Calculated properties

| formula | space group | lab value | method | remark | result |
|---|---|---|---|---|---|
| CuMg₃₀AlO₃₂ | P4/mmm | - | Boltzmann equation in r2SCAN | - | anisotropy factor κ_lat(max)/κ_lat(min) at room temperature from the BTE with the r2SCAN meta-GGA 1.02; lattice thermal conductivity along the least conductive direction at room temperature (BTE, r2SCAN) 20.10 W/(m·K); mean phonon Γ/ω at room temperature (r2SCAN BTE) 0.93 %; directionally averaged lattice contribution to the thermal conductivity at room temperature (DFT, r2SCAN) 20.3 W/(m·K) |
| In₂AlSb₃ | I4̄m2 | - | Boltzmann equation in r2SCAN+rVV10 | - | anisotropy factor κ_lat(max)/κ_lat(min) at room temperature from the BTE with the r2SCAN meta-GGA 1.70; lattice thermal conductivity along the least conductive direction at room temperature (BTE, r2SCAN) 8.02 W/(m·K); mean fractional phonon linewidth ⟨Γ/ω⟩ at room temperature from vdW-corrected r²SCAN 0.8 %; BTE-calculated mean phonon thermal conductivity κph at room temperature using the r²SCAN functional 11.76 W/(m·K) |
| VS₃ | P2₁/m | - | Boltzmann equation in r2SCAN+rVV10 | without scattering by spins | anisotropy factor κ_lat(max)/κ_lat(min) at room temperature from the BTE with the r2SCAN meta-GGA 10.56; lattice thermal conductivity along the least conductive direction at room temperature (BTE, r2SCAN) 1.28 W/(m·K); BTE-calculated mean phonon thermal conductivity κph at room temperature using the r²SCAN functional 8.05 W/(m·K); r²SCAN+rVV10 κl,avg at room temperature and grain size d = 20 nm 3.5 W/(m·K) |
| ordered Sc₀.₁₂₅Al₀.₈₇₅N | Cm | - | Boltzmann equation in r2SCAN | - | anisotropy factor κ_lat(max)/κ_lat(min) at room temperature from the BTE with the r2SCAN meta-GGA 1.08; lattice thermal conductivity along the least conductive direction at room temperature (BTE, r2SCAN) 98.08 W/(m·K); mean phonon Γ/ω at room temperature (r2SCAN BTE) 0.20 %; directionally averaged lattice contribution to the thermal conductivity at room temperature (DFT, r2SCAN) 102.57 W/(m·K) |
| GdLuO₃ | Ibca | - | Boltzmann equation in r2SCAN | without scattering by spins | anisotropy factor κ_lat(max)/κ_lat(min) at room temperature from the BTE with the r2SCAN meta-GGA 1.03; lattice thermal conductivity along the least conductive direction at room temperature (BTE, r2SCAN) 10.60 W/(m·K); directionally averaged lattice contribution to the thermal conductivity at room temperature (DFT, r2SCAN) 10.8 W/(m·K) |
| Rb₄Pt₃S₅ | Fmmm | - | Boltzmann equation in r2SCAN | - | anisotropy factor κ_lat(max)/κ_lat(min) at room temperature from the BTE with the r2SCAN meta-GGA 2.97; lattice thermal conductivity along the least conductive direction at room temperature (BTE, r2SCAN) 0.54 W/(m·K); mean phonon Γ/ω (r2SCAN, 300 K) 2.9 %; BTE-calculated mean phonon thermal conductivity κph at room temperature using the r²SCAN functional 1.03 W/(m·K) |
| zinc germanium diarsenide | P4̄2c | ZnGeAs2 (I-42d): thermal conductivity = 11.3 W/(m K) (298 K) | Boltzmann equation in r2SCAN | without scattering by electrons | anisotropy factor κ_lat(max)/κ_lat(min) at room temperature from the BTE with the r2SCAN meta-GGA 1.04; lattice thermal conductivity along the least conductive direction at room temperature (BTE, r2SCAN) 19.43 W/(m·K); directionally averaged lattice contribution to the thermal conductivity at room temperature (DFT, r2SCAN) 19.7 W/(m·K) |
| ZnRuO₄ | P2/c | - | Boltzmann equation in r2SCAN | without scattering by spins | anisotropy factor κ_lat(max)/κ_lat(min) at room temperature from the BTE with the r2SCAN meta-GGA 2.16; lattice thermal conductivity along the least conductive direction at room temperature (BTE, r2SCAN) 3.49 W/(m·K); BTE-calculated mean phonon thermal conductivity κph at room temperature using the r²SCAN functional 5.10 W/(m·K) |
| MgHgSn₂As₄ | I4̄ | - | Boltzmann equation in r2SCAN+rVV10 | - | anisotropy factor κ_lat(max)/κ_lat(min) at room temperature from the BTE with the r2SCAN meta-GGA 1.23; lattice thermal conductivity along the least conductive direction at room temperature (BTE, r2SCAN) 2.09 W/(m·K); mean fractional phonon linewidth ⟨Γ/ω⟩ at room temperature from vdW-corrected r²SCAN 1.9 %; BTE-calculated mean phonon thermal conductivity κph at room temperature using the r²SCAN functional 2.41 W/(m·K) |
| magnesium cobaltite | P4₁22 | - | Boltzmann equation in r2SCAN | without scattering by spins | anisotropy factor κ_lat(max)/κ_lat(min) at room temperature from the BTE with the r2SCAN meta-GGA 1.05; lattice thermal conductivity along the least conductive direction at room temperature (BTE, r2SCAN) 30.47 W/(m·K); BTE-calculated mean phonon thermal conductivity κph at room temperature using the r²SCAN functional 31.02 W/(m·K) |
| Zr₂Co₂SnTe | Pmc2₁ | - | Boltzmann equation in r2SCAN+rVV10 | without scattering by electrons or spins; metallic, and in good metals electrons carry most of the heat; the lattice part leaves out scattering by electrons, so may be too high | anisotropy factor κ_lat(max)/κ_lat(min) at room temperature from the BTE with the r2SCAN meta-GGA 1.07; lattice thermal conductivity along the least conductive direction at room temperature (BTE, r2SCAN) 3.99 W/(m·K); mean phonon thermal conductivity κph at room temperature calculated using r2SCAN with van der Waals corrections 4.2 W/(m·K) |
| AuAlSnTe₄ | Imma | - | Boltzmann equation in r2SCAN+rVV10 | without scattering by electrons; metallic, and in good metals electrons carry most of the heat; the lattice part leaves out scattering by electrons, so may be too high | anisotropy factor κ_lat(max)/κ_lat(min) at room temperature from the BTE with the r2SCAN meta-GGA 2.25; lattice thermal conductivity along the least conductive direction at room temperature (BTE, r2SCAN) 0.39 W/(m·K); BTE-calculated mean phonon thermal conductivity κph at room temperature using the r²SCAN functional 0.65 W/(m·K) |
| manganese silicon nitride | Pca2₁ | - | Boltzmann equation in r2SCAN | without scattering by spins | anisotropy factor κ_lat(max)/κ_lat(min) at room temperature from the BTE with the r2SCAN meta-GGA 1.13; lattice thermal conductivity along the least conductive direction at room temperature (r2SCAN) 37.6 W/(m·K); BTE-calculated mean phonon thermal conductivity κph at room temperature using the r²SCAN functional 39.43 W/(m·K) |
| Y2IrO6 | P21/c | - | Boltzmann equation in r2SCAN | without scattering by spins | anisotropy factor κ_lat(max)/κ_lat(min) at room temperature from the BTE with the r2SCAN meta-GGA 2.04; lattice thermal conductivity along the least conductive direction at room temperature (BTE, r2SCAN) 2.34 W/(m·K); BTE-calculated mean phonon thermal conductivity κph at room temperature using the r²SCAN functional 3.71 W/(m·K); average lattice thermal conductivity at room temperature for a grain size of 50 nm (r2SCAN) 2.2 W/(m·K) |
| ordered Cd₀.₈Zn₀.₂Te | R3m | - | Boltzmann equation in r2SCAN+rVV10 | - | anisotropy factor κ_lat(max)/κ_lat(min) at room temperature from the BTE with the r2SCAN meta-GGA 1.06; lattice thermal conductivity along the least conductive direction at room temperature (BTE, r2SCAN) 3.57 W/(m·K); mean fractional phonon linewidth ⟨Γ/ω⟩ at room temperature from vdW-corrected r²SCAN 2.3 %; BTE-calculated mean phonon thermal conductivity κph at room temperature using the r²SCAN functional 3.72 W/(m·K) |
| Ra2HgSn | Amm2 | - | Boltzmann equation in r2SCAN | without scattering by electrons; metallic, and in good metals electrons carry most of the heat; the lattice part leaves out scattering by electrons, so may be too high | anisotropy factor κ_lat(max)/κ_lat(min) at room temperature from the BTE with the r2SCAN meta-GGA 1.38; lattice thermal conductivity along the least conductive direction at room temperature (BTE, r2SCAN) 0.61 W/(m·K); BTE-calculated mean phonon thermal conductivity κph at room temperature using the r²SCAN functional 0.72 W/(m·K) |
| CdAlGe₃Si₃AsS | R3m | - | Boltzmann equation in r2SCAN | without scattering by electrons; metallic, and in good metals electrons carry most of the heat; the lattice part leaves out scattering by electrons, so may be too high | anisotropy factor κ_lat(max)/κ_lat(min) at room temperature from the BTE with the r2SCAN meta-GGA 3.49; lattice thermal conductivity along the least conductive direction at room temperature (BTE, r2SCAN) 6.52 W/(m·K); directionally averaged lattice contribution to the thermal conductivity at room temperature (DFT, r2SCAN) 17.3 W/(m·K) |
| Si₁₆BC₁₄N | P4̄2m | - | Boltzmann equation in r2SCAN | - | anisotropy factor κ_lat(max)/κ_lat(min) at room temperature from the BTE with the r2SCAN meta-GGA 1.22; lattice thermal conductivity along the least conductive direction at room temperature (BTE, r2SCAN) 241.57 W/(m·K); mean phonon Γ/ω at room temperature (r2SCAN BTE) 0.16 %; BTE-calculated mean phonon thermal conductivity κph at room temperature using the r²SCAN functional 277.56 W/(m·K); average lattice thermal conductivity at room temperature for a grain size of 20 nm (r2SCAN) 28.8 W/(m·K) |
| Ag₂ZnGeTe₄ | I4̄2m | - | Boltzmann equation in r2SCAN+rVV10 | without scattering by electrons | anisotropy factor κ_lat(max)/κ_lat(min) at room temperature from the BTE with the r2SCAN meta-GGA 1.50; lattice thermal conductivity along the least conductive direction at room temperature (BTE, r2SCAN) 1.04 W/(m·K); BTE-calculated mean phonon thermal conductivity κph at room temperature using the r²SCAN functional 1.38 W/(m·K) |
| SnSb₂Te₄ | R3m | SnSb2Te4 (R-3m): thermal conductivity = 0.56 W/(m K) (320 K, less the electrons' part) | Boltzmann equation in r2SCAN+rVV10 | without scattering by electrons; metallic, and in good metals electrons carry most of the heat; the lattice part leaves out scattering by electrons, so may be too high | anisotropy factor κ_lat(max)/κ_lat(min) at room temperature from the BTE with the r2SCAN meta-GGA 3.39; lattice thermal conductivity along the least conductive direction at room temperature (BTE, r2SCAN) 0.47 W/(m·K); BTE-calculated mean phonon thermal conductivity κph at room temperature using the r²SCAN functional 1.21 W/(m·K) |
| CaCoN | P4₂/mmc | - | Boltzmann equation in r2SCAN | without scattering by spins | anisotropy factor κ_lat(max)/κ_lat(min) at room temperature from the BTE with the r2SCAN meta-GGA 3.91; lattice thermal conductivity along the least conductive direction at room temperature (BTE, r2SCAN) 7.47 W/(m·K); BTE-calculated mean phonon thermal conductivity κph at room temperature using the r²SCAN functional 21.95 W/(m·K) |
| AuSbTe | P1̄ | - | Boltzmann equation in r2SCAN+rVV10 | without scattering by electrons; metallic, and in good metals electrons carry most of the heat; the lattice part leaves out scattering by electrons, so may be too high | anisotropy factor κ_lat(max)/κ_lat(min) at room temperature from the BTE with the r2SCAN meta-GGA 3.87; lattice thermal conductivity along the least conductive direction at room temperature (BTE, r2SCAN) 1.26 W/(m·K); BTE-calculated mean phonon thermal conductivity κph at room temperature using the r²SCAN functional 2.98 W/(m·K) |
| patronite vanadium tetrasulphide | C2/c | - | Boltzmann equation in r2SCAN+rVV10 | without scattering by spins | anisotropy factor κ_lat(max)/κ_lat(min) at room temperature from the BTE with the r2SCAN meta-GGA 17.79; lattice thermal conductivity along the least conductive direction at room temperature (BTE, r2SCAN) 1.04 W/(m·K); mean phonon thermal conductivity κph at room temperature calculated using r2SCAN with van der Waals corrections 6.9 W/(m·K) |
| Gd₃BiO₃ | C2/m | - | Boltzmann equation in r2SCAN | without scattering by spins | anisotropy factor κ_lat(max)/κ_lat(min) at room temperature from the BTE with the r2SCAN meta-GGA 2.03; lattice thermal conductivity along the least conductive direction at room temperature (BTE, r2SCAN) 1.74 W/(m·K); BTE-calculated mean phonon thermal conductivity κph at room temperature using the r²SCAN functional 2.49 W/(m·K) |
| La2InO2 | I4/mmm | - | Boltzmann equation in r2SCAN | without scattering by spins | anisotropy factor κ_lat(max)/κ_lat(min) at room temperature from the BTE with the r2SCAN meta-GGA 3.65; lattice thermal conductivity along the least conductive direction at room temperature (BTE, r2SCAN) 1.17 W/(m·K); BTE-calculated mean phonon thermal conductivity κph at room temperature using the r²SCAN functional 3.25 W/(m·K) |